First-principles data

Formula & Symmetry & System & Theory & Remark & Result & lab value \\
\hline
rock-salt SrO & Fm$\bar{3}$m, no. 225 & - & BEEF-vdW & - & volume 17.8 Å³/atom & volume 17.01 Å³/atom (diffraction) \\
BaMn$_{2}$Sb$_{2}$ & I4/mmm, no. 139 & - & HSE06+D3 & D3 may have made this false; near a switch in D3 & θ$_{D}$ 229 K & Debye temperature 207 K (tetragonal ThCr2Si2-type, calorimetric, PPMS calorimetry) \\
ThOS & P4/nmm, no. 129 & - & GGA-PBE & - & volume 17.9 Å³/atom & volume 17.66 Å³/atom (diffraction) \\
Cd$_{4}$P$_{2}$I$_{3}$ & Pbca, no. 61 & at the r2SCAN+rVV10 geometry & HSE & - & calculated bandgap 2.39 eV & - \\